* (100) monoclinic Zr3FeCu surface in C2/m, film 15.7 angstroms in thickness: HSE03 DOS within ~0.2 eV of EF 0.739 states/eV per atom
* trigonal HfTaS2Se2 in P3m1, phosphorus-for-sulfur substitution (P_S) (next to 3 Hf), substituted fraction x = 1/8: r²SCAN DOS within ~0.4 eV of EF 0.350 states/eV per atom
* triclinic HFeO2 in P1, neutral vacancy on the oxygen sublattice (V_O) (site 3 of 4), supercell of 32 atoms: optB88-vdW total magnetic moment per cell 0.000 Bohr magnetons, largest on-site spin moment 3.645 Bohr magnetons
* TiNb3C3 in R3m, (11-20) surface, 7.7 Å film: HSEsol (remark: doubtful: the k-mesh, or the interpolation on it, may be too coarse) DOS within ~0.2 eV of EF 0.421 states/eV per atom
* orthorhombic GaAl4P2Sb3 in Imm2, neutral vacancy on the phosphorus sublattice (V_P), 30-site supercell, all Δμ = 0 relative to the elemental phases: PET-OMat-S+D3(BJ) (machine-learned potential) energy of formation 3.1 eV
* orthorhombic CdSn7O8 in Pmm2, 2D form, 1L nanosheet: HSE (remark: doubtful) conduction band minimum below the vacuum level 3.6 eV
* (110) cubic ScAgZn2 surface in F-43m, film 4.5 angstroms in thickness: PET-OMat-S (machine-learned potential) surface energy γ 1.0 J/m²
* ZnP2 in Pna21: GGA-PBEsol hole effective mass (harmonic mean over directions) 0.385 mₑ, median photon energy of the optical transitions 4.279 eV; vs experiment: ZnP2 (P21/c): hole mass 4.27 m_e (along a, exciton reflectivity and transmission spectra)